{"compound": "N4 Ta3 Zr1", "space_group": "P-6m2", "method": "DFT (PBEsol)", "volume [Å³ per atom]": 10.9}
{"compound": "tetragonal Mn3Ga", "system": "+2% uniaxial deformation along [001]", "method": "r2SCAN+rVV10", "volume [Å³ per atom]": 13.2}
{"compound": "Al1 N3 Sc2", "space_group": "I4/mmm", "system": "1.5 GPa", "method": "GAM", "volume [Å³ per atom]": 10.7}
{"compound": "Cu1 In2 Ti2 Zr1", "space_group": "I4/mmm", "method": "PET-OMat-S (machine-learned potential)", "volume [Å³ per atom]": 18.6}
{"compound": "TiRh2Al3", "space_group": "P4/mmm", "method": "MS-PBEl", "volume [Å³ per atom]": 14.3}
{"compound": "In3GaP4", "space_group": "P-43m", "method": "DFT-LDA", "volume [Å³ per atom]": 23.7}
{"compound": "Na2 S1", "space_group": "P4_2/mnm", "method": "r2SCAN meta-GGA", "volume [Å³ per atom]": 27.1, "experiment": "Na2 S1 (Fm-3m): volume = 23.39 Å³/atom (diffraction)"}
{"compound": "B1 Ga2 In1 P1 Sb3", "space_group": "Cm", "method": "HSE06 hybrid DFT", "volume [Å³ per atom]": 25.2}
{"compound": "F1 S1 Y1", "space_group": "P-6m2", "method": "DFT (PBEsol)", "volume [Å³ per atom]": 16.3, "experiment": "F1 S1 Y1 (P63/mmc): volume = 19.75 Å³/atom (diffraction)"}
{"compound": "Al1 Ir1 O4", "space_group": "I4_1md", "method": "rMS-RPBEl", "volume [Å³ per atom]": 10.0}
{"compound": "Cs2AgAuTiS4", "space_group": "C222", "method": "r2SCAN+SOC", "volume [Å³ per atom]": 27.8}
{"compound": "Mo6 Ta4 Ti1 Zr1", "space_group": "C2/m", "method": "HSE06 hybrid DFT", "volume [Å³ per atom]": 16.6}
{"compound": "Ba1 Ni4 Pt4 Sr3", "space_group": "Pmm2", "method": "DFT (PBEsol)", "volume [Å³ per atom]": 18.0}
{"compound": "Br1 Cl1 Cu1 Li4 N1", "space_group": "Imm2", "method": "HSE06 hybrid DFT", "volume [Å³ per atom]": 16.4}
{"compound": "Ag1 Mg4 Pd1", "space_group": "P4/mmm", "method": "DFT (PBEsol)", "volume [Å³ per atom]": 18.4}
{"compound": "Hf1 Ir2 Ta3 Ti6", "space_group": "R3m", "method": "DFT (PBEsol)", "volume [Å³ per atom]": 16.5}
{"compound": "Ba4 P1 Sn1", "space_group": "P4/mmm", "method": "PET-MAD-S 1.6 (machine-learned potential)", "volume [Å³ per atom]": 42.8}
{"compound": "Au1 Ta8", "space_group": "I4/mmm", "method": "HSE06 hybrid DFT", "volume [Å³ per atom]": 17.9}
{"compound": "Al4 Ni2 Ta1 Ti1", "space_group": "Pmm2", "system": "-3% uniaxial deformation along [001]", "method": "PET-OMat-S (machine-learned potential)", "volume [Å³ per atom]": 14.5}
{"compound": "Pd1 Pt1", "space_group": "P-6m2", "method": "r2SCAN meta-GGA", "volume [Å³ per atom]": 15.2}
{"compound": "Cd1 Mg1 S3 Zn1", "space_group": "R3m", "system": "+2% uniaxial deformation along [11-20]", "method": "r2SCAN meta-GGA", "volume [Å³ per atom]": 22.6}
{"compound": "B2 Ga1 Sb3", "space_group": "Imm2", "method": "MS-PBEl", "volume [Å³ per atom]": 21.5}
{"compound": "Al1 N1", "space_group": "P4_2/mnm", "method": "DFT-LDA", "volume [Å³ per atom]": 10.7, "experiment": "Al1 N1 (P63mc): volume = 10.43 Å³/atom (diffraction)"}
{"compound": "Cd2 Hg1 Mg1 Se1 Te3", "space_group": "Cm", "method": "DFT-LDA", "volume [Å³ per atom]": 31.7}
{"compound": "ScZrRhCu", "space_group": "F-43m", "system": "+0.75% biaxial strain in the (001) plane", "method": "vdW-DF3-opt2", "volume [Å³ per atom]": 17.1}
{"compound": "BS", "space_group": "R3m", "method": "SCAN+rVV10", "volume [Å³ per atom]": 13.7}
{"compound": "Na2MoO2S2", "space_group": "C2/c", "method": "HISS", "remark": "doubtful: it relaxed to a cell whose proportions differ from the given one's by over 8%", "volume [Å³ per atom]": 21.4}
{"compound": "Cl2 Cu1 Rb1", "space_group": "P4/nmm", "method": "r2SCAN meta-GGA", "volume [Å³ per atom]": 25.4}
{"compound": "Heusler YCu2In", "method": "PET-OMAD-S (machine-learned potential)", "volume [Å³ per atom]": 17.5, "experiment": "volume = 17.98 Å³/atom (diffraction)"}
{"compound": "BaZnGe", "space_group": "P63/mmc", "system": "+0.8% biaxial strain in the (0001) plane", "method": "DFT (PBEsol)", "volume [Å³ per atom]": 26.9, "experiment": "unstrained BaZnGe (P63/mmc): volume = 27.68 Å³/atom (diffraction)"}
{"compound": "C1 Sc3 Si1", "space_group": "Pm-3m", "method": "DFT (PBEsol)", "volume [Å³ per atom]": 16.9}
{"compound": "Rb2SeBr4", "space_group": "I4/mmm", "method": "SevenNet-l3i5 (machine-learned potential)", "volume [Å³ per atom]": 41.5}